First-principles data

Task: estimate the DFT-PBEsol result for ZnSiN₂ (zinc silicon nitride) (space group P3m1, no. 156) (at a pressure of 3 GPa).
Answer: calculated smallest valence-to-conduction band gap at the same k-point 0.843 eV

Q: What does rVV10 give for In₄TeSe₂S (space group Cm, no. 8) (-3% (100) biaxial strain)?
A: The V/N is 30.3 Å^3/atom.

Task: estimate the MACE-MPA-0 (machine-learned potential) result for ordered Rb₀.₅K₁.₅S (space group P4̄m2, no. 115) (at the lattice parameters of CsK₃S₂) (remark: without LO-TO splitting).
Answer: maximum zone-center phonon frequency (no LO-TO splitting) 160 cm^-1

Task: estimate the PET-OMat-S (machine-learned potential) result for HgGa₂S₂Se₂ (space group C2, no. 5).
Answer: formation energy per atom -0.52 eV/atom

Task: estimate the DFT-PBEsol result for Zr₂Ti₃Ir (space group R3̄m, no. 166).
Answer: lowest optical-branch frequency at the BZ center (negative for an imaginary mode) 104.3 cm^-1

Q: What does DFT-PBEsol give for CaBr₃ (space group P1̄, no. 2)?
A: The calculated bandgap energy is 2.13 eV.

Task: estimate the DFT-PBEsol result for chalcopyrite AuInTe₂.
Answer: formation energy per atom -0.17 eV/atom

Task: estimate the DFT-PBEsol result for WTaAl₆ (space group C2/m, no. 12).
Answer: lowest optical-branch frequency at the BZ center (negative for an imaginary mode) 97.37 cm^-1

Task: estimate the DFT-HSE06 result for TiWP₂ (space group P3̄m1, no. 164).
Answer: calculated bandgap energy 0.00 eV

Task: estimate the r2SCAN0 result for AgAlS₂ (silver aluminum disulfide) (space group P4₂/m, no. 84).
Answer: calculated bandgap energy 4.96 eV
In the lab, AgAlS2 (I-42d) shows a band gap of 3.13 eV (single crystal, room-temperature gap).

Q: What does HSE12s give for HfTaTi₄ (space group C2/m, no. 12)?
A: The V/N is 18.2 Å^3/atom.

Q: What does DFT-PBEsol give for CuTi₂SbP₂ (space group Pmm2, no. 25)?
A: The V/N is 15.6 Å^3/atom.

Task: estimate the DFT-r2SCAN result for TbSH (space group P4/nmm).
Answer: formation energy per atom -1.65 eV/atom

Q: What does DFT (LDA) give for AgCuSb (space group F4̄3m, no. 216)?
A: The D(E) averaged from about 0.4 eV below to about 0.4 eV above EF is 0.354 states/eV per atom.

Q: What does DFT-r2SCAN give for GaBN2 (space group Cm)?
A: The Voigt–Reuss–Hill shear modulus is 159.2 GPa, the E_VRH is 397.1 GPa, the highest Γ-point phonon frequency of the simulation cell is 1017 cm^-1, the formation energy referenced to the P63mc phases of GaN and BN is 363.0 meV per atom, the Voigt-Reuss-Hill Poisson ratio ν_VRH is 0.247 and the Vickers hardness HV from an empirical formula is 24.05 GPa.

Q: What does r2SCAN+D3(BJ) give for C₂Cl₄S₂ (space group P2₁/c, no. 14)?
A: The V/N is 21.9 Å^3/atom.

Task: estimate the TM result for MgPb₂Sn₂Te₅ (space group Imm2, no. 44).
Answer: calculated bandgap energy 0.21 eV

Q: What does GW (G₀W₀@HSE06) give for TeSeO6 (space group R-3) (+2.4% uniaxial strain along [0001], other dimensions held)?
A: The calculated smallest valence-to-conduction band gap at the same k-point is 2.979 eV.

Q: What does PET-OMat-S+D3(BJ) (machine-learned potential) give for Sr₆GeO₈ (space group Fm3̄m, no. 225)?
A: The Voigt–Reuss–Hill shear modulus is 56.11 GPa, the E_VRH is 139.8 GPa, the stiffness matrix element C11 is 176.4 GPa, the stiffness matrix element C12 is 49.33 GPa, the stiffness matrix element C44 is 51.66 GPa and the Voigt-Reuss-Hill Poisson ratio ν_VRH is 0.246.

Task: estimate the DFT-PBEsol result for ScTiP₂ (space group R3̄m, no. 166).
Answer: V/N 16.4 Å^3/atom

Task: estimate the DFT-PBEsol result for LiCuHgPbTe4 (space group I-4).
Answer: vL (polycrystal) 2.749 km/s, transverse sound velocity vt of the polycrystalline aggregate 1.300 km/s and ΘD (elastic) 137.9 K

Task: estimate the LAK result for IrGe₂ (space group Fm3̄m, no. 225).
Answer: V/N 17.7 Å^3/atom

Task: estimate the r2SCAN+rVV10 result for InGeS (space group R3̄m, no. 166).
Answer: lowest optical-branch frequency at the BZ center (negative for an imaginary mode) 43.42 cm^-1

Q: What does DFT-PBEsol give for Ba₂AlGa₃O₈ (space group P1, no. 1)?
A: The ε∞ (isotropic average) is 3.382 and the long-wavelength refractive index n∞ averaged over polarisation directions is 1.839.

Q: What does optB88-vdW give for Na₂LiSb (space group F4̄3m, no. 216)?
A: The V/N is 23.0 Å^3/atom.

Task: estimate the DFT-HSE06 result for Ta₂NbCN₂ (space group Cm, no. 8).
Answer: D(E) averaged from about 0.2 eV below to about 0.2 eV above EF 0.386 states/eV per atom

Task: estimate the DFT-r2SCAN result for LuScN₂ (space group C2/m, no. 12).
Answer: calculated bandgap energy 0.20 eV

Task: estimate the r2SCAN+D3(BJ) result for AgNCO (space group P2₁/m, no. 11).
Answer: calculated bandgap energy 3.36 eV

Task: estimate the rev-vdW-DF2 result for L12 Pt₃Sn (+1% (001) biaxial strain).
Answer: D(E) averaged from about 0.2 eV below to about 0.2 eV above EF 0.323 states/eV per atom, ⟨vF⟩ 3.005 10⁵ m/s, E_strain 2.221 meV per atom and mean in-plane stress (negative in compression) 2.048 GPa

Task: estimate the DFT (LDA) result for Zr3Zn (space group Pmmm).
Answer: D(E) averaged from about 0.2 eV below to about 0.2 eV above EF 0.940 states/eV per atom

Q: What does DFT-PBEsol give for ordered PbSe₀.₈Te₀.₂ (space group C2/m, no. 12) (+1.5% [001] uniaxial strain)?
A: The E_strain is 0.927 meV per atom and the stress along the uniaxial loading direction (positive for tension) is 0.684 GPa.

Q: What does DFT-r2SCAN give for TaTiMoP₃ (space group R3, no. 146)?
A: The D(E) averaged from about 0.2 eV below to about 0.2 eV above EF is 0.149 states/eV per atom.